Computed values

[r²SCAN] α-AlF3 in R-3c: cell volume per atom = 10.8 Å3/atom [lab value: volume 10.90 Å³/atom (diffraction)]
[r2SCAN+rVV10, for the best-conducting or the mean polarisation] SrIn3 in I4/mcm, no. 140: ħω_p of the lowest plasmon (most conductive polarisation or polarisation average) = 11.51 eV
[r2SCAN+rVV10] Ra2Ca2Hg in Immm: cell volume per atom = 46.2 Å3/atom
[r²SCAN] Hf3Ir3GeSi2 in P-62m, no. 189: heat of formation = -1.04 eV atom⁻¹
[r²SCAN] BaTaO2N in Ima2, no. 46: net magnetic moment μ = 0.00 μB/atom
[r2SCAN+rVV10] ZnSiTe3 in C222_1, no. 20: ρ = 5.17 g cm⁻³, energy relative to the most stable decomposition products = 20 meV/atom, cohesive energy Ec = 3.05 eV atom⁻¹
[r2SCAN+rVV10] SnClF in Pnma: maximum zone-center phonon frequency without the nonanalytic correction = 359 cm^-1, strongest Raman mode frequency = 224 cm^-1, differential Raman cross-section per unit volume of the most intense peak above 50 cm⁻¹ = 629.6 10⁻⁹ per cm and steradian, Raman efficiency summed over all non-longitudinal modes above 50 cm⁻¹ = 1419.4 10⁻⁹ per cm and steradian, contribution of the strongest Raman mode to the total peak area above 50 cm⁻¹ (without longitudinal optical modes) = 44 %
[r2SCAN+rVV10] rock-salt MgS in Fm-3m: ρ = 2.68 g cm⁻³, energy relative to the most stable decomposition products = -846 meV/atom, cohesive energy Ec = 4.15 eV atom⁻¹ [lab value: density 2.68 g/cm³ (cubic, theoretical density), cohesive energy 185 kcal/mol (six-coordinate structure)]
[r²SCAN] ScTi3C4 in Pm-3m, no. 221: heat of formation = -0.77 eV atom⁻¹
[r2SCAN+rVV10] K4ZnP2 in R-3m, no. 166: smallest principal value of the lattice thermal conductivity tensor at 300 K from the Boltzmann transport equation with r²SCAN = 1.42 W/m-K, wave-like tunneling fraction of the lattice thermal conductivity at 300 K from r2SCAN with van der Waals corrections = 9 %, mean relative phonon linewidth at 300 K (dispersion-corrected r2SCAN) = 4.3 %, highest-to-lowest directional ratio of lattice thermal conductivity κl at 300 K obtained by solving the BTE with r2SCAN force constants = 1.19, thermal-conductivity-weighted median phonon mean free path at 300 K from r2SCAN BTE calculations = 16.3 nm, isotope-pure κph at T = 300 K, averaged over directions (BTE, r2SCAN) = 1.61 W/m-K
[r²SCAN] Rb2LiAlF6 in Fm-3m, no. 225: ρ = 4.02 g cm⁻³, energy relative to the most stable decomposition products = 20 meV/atom, cohesive energy Ec = 4.64 eV atom⁻¹
[r2SCAN+rVV10] Pd5Tl2Se2 in P4/mmm, no. 123: ρ = 10.48 g cm⁻³, energy relative to the most stable decomposition products = -4 meV/atom, cohesive energy Ec = 3.94 eV atom⁻¹, density of states at the Fermi energy = 0.40 per eV per atom
[r2SCAN+rVV10] SrAgI in P-3m1, no. 164: cell volume per atom = 35.8 Å3/atom
[HSE] NiSc6Cl10 in P-1, no. 2: calculated direct band gap = 1.15 eV
[r2SCAN, of the electrons alone, at long wavelengths] Na2Li7As3 in P4/mmm: index of refraction = 2.648, birefringence Δn = 0.004
[r²SCAN] BaLa2PdO5 in P4/mbm, no. 127: cell volume per atom = 15.7 Å3/atom